DFT results

Task: estimate the r²SCAN+U result for K2UReO6 in Fm-3m.
Answer: formation enthalpy -2.5 eV/atom

Task: estimate the r2SCAN meta-GGA result for CaMnAs2 in P2_1/m.
Answer: volume per atom 21 A^3/atom

Q: What does r2SCAN meta-GGA give for MnBe2 in P6_3/mmc?
A: The formation enthalpy is -0.2 eV/atom.

Q: What does HSE06 hybrid DFT give for TlCu3Se2 in C2/m?
A: The calculated bandgap energy is 0.8 eV.

Task: estimate the r2SCAN meta-GGA result for NbMn6Al2Ge4 in P6/mmm.
Answer: magnetic moment per atom 1.0 Bohr magnetons per atom

Task: estimate the DFT (PBE) result for A-type Sm2O3.
Answer: formation enthalpy -3.4 eV/atom
In the lab, Sm2O3 (phase not stated) shows a formation enthalpy of -1810 kJ/mol, or -3.752 eV/atom.

Task: estimate the r²SCAN+rVV10 result for delafossite AgCoO2 in R-3m.
Answer: formation enthalpy -1.0 eV/atom

Q: What does r2SCAN meta-GGA give for Ni3ZnB2 in C2/m?
A: The shear modulus G is 95 GPa and the modulus of elasticity in tension is 249 GPa.

Q: What does r2SCAN meta-GGA give for MnBe in P6_3/mmc?
A: The shear modulus G is 97 GPa and the modulus of elasticity in tension is 219 GPa.

Q: What does r2SCAN meta-GGA give for Mg3Fe9Cr4O24 in R3?
A: The formation enthalpy is -2.0 eV/atom.

Q: What does r²SCANh give for Ca7Zr3Sb2O18 in P1?
A: The volume per atom is 13 A^3/atom.

Task: estimate the r²SCAN+rVV10 result for K2HgTe2 in Pbam.
Answer: calculated lowest direct bandgap 1.90 eV

Q: What does HSE06+D3 give for TiGeBr6 in R-3?
A: The calculated lowest direct bandgap is 1.75 eV, the density is 4.63 g cm⁻³ and the ΔE vs. competing phases is 96 meV/atom.

Task: estimate the r²SCAN+U result for Fe2TiO5 in C2/c.
Answer: maximum local magnetic moment 3.84 Bohr magnetons, Js 0.00 T and energy advantage of parallel spin alignment over the best alternative arrangement -151 meV per magnetic atom

Q: What does r2SCAN meta-GGA give for Pr2Cu4As5 in I4/mmm (remark: 4f moments left out)?
A: The magnetic moment per atom is 0.0 Bohr magnetons per atom.

Q: What does r2SCAN meta-GGA give for double perovskite Pr2MgIrO6?
A: The shear modulus G is 65 GPa and the modulus of elasticity in tension is 173 GPa.

Q: What does r2SCAN meta-GGA give for Na2TiO3 in C2/c?
A: The magnetic moment per atom is 0.0 Bohr magnetons per atom.

Q: What does r2SCAN meta-GGA give for ZrS3 in P2_1/m?
A: The magnetic moment per atom is 0.0 Bohr magnetons per atom.

Task: estimate the r2SCAN meta-GGA result for RaNbO3 in Pm-3m.
Answer: magnetic moment per atom 0.0 Bohr magnetons per atom

Task: estimate the HSEsol result for Cs2CuSbCl6 in Fm-3m.
Answer: calculated bandgap energy 1.7 eV
In the lab, Cs2CuSbCl6 (double perovskite, Fm-3m) shows an optical gap of 1.5 eV (film, 298 K, direct, UV-Vis Tauc plot).

Task: estimate the r²SCAN+U result for Co4O(PO4)2Cl in C2.
Answer: calculated lowest direct bandgap 1.57 eV

Task: estimate the r2SCAN meta-GGA result for Tc2OsC in P-3m1.
Answer: formation enthalpy -0.1 eV/atom

Q: What does RPBE give for NaLi2AlF6 in Pc (compare: mixture)?
A: The RPBE equilibrium volume is 12.65 A^3/atom and the energy of formation E_f at the RPBE level is -3.059 eV/atom.

Q: What does r2SCAN meta-GGA give for Cr3CoB2 in Fmm2?
A: The shear modulus G is 194.7 GPa and the modulus of elasticity in tension is 451 GPa.

Q: What does HSE06 hybrid DFT give for LiInSe2 in R-3m?
A: The calculated lowest direct bandgap is 1.87 eV.
In experiments on LiInSe2 (Pna21), the band gap is 2.83 eV (300 K, UV-vis-NIR transmission).

Q: What does r²SCAN+U give for VClF2 in C2/c?
A: The maximum local magnetic moment is 1.53 Bohr magnetons, the Js is 0.00 T and the energy advantage of parallel spin alignment over the best alternative arrangement is -9 meV per magnetic atom.

Task: estimate the HSE06 hybrid DFT result for Na2MoO4 in Cmcm.
Answer: calculated lowest direct bandgap 6.02 eV
When Na2MoO4 (Fd-3m) is measured, the optical gap is 4.57 eV (absorption edge from [F(R)hv]^2 plot, UV-Vis diffuse reflectance).

Task: estimate the DFT (PBEsol) result for Co7Ge in Im-3m (compare: mixture).
Answer: volume calculated with the PBEsol functional 10.83 A^3/atom, E_form at the PBEsol level 0.034 eV/atom and largest magnetic moment on any atom in GGA-PBEsol 1.72 Bohr magnetons

Task: estimate the HSE06 hybrid DFT result for MgPtBr4 in P-42c.
Answer: calculated lowest direct bandgap 2.40 eV, density 4.86 g cm⁻³ and ΔE vs. competing phases 98 meV/atom

Task: estimate the DFT (PBE) result for NiS2 in Pbca.
Answer: calculated bandgap energy 0.4 eV
In experiments on NiS2 (pyrite, Pa-3), the band gap is 0.3 eV.

Q: What does r2SCAN meta-GGA give for RbSnI3 in Pm-3m?
A: The formation enthalpy is -1.0 eV/atom.

Task: estimate the r2SCAN meta-GGA result for bcc Bi (no spin).
Answer: volume per atom 31 A^3/atom
As measured, Bi (R-3m) has a volume of 35.07 Å³/atom (78 K, diffraction).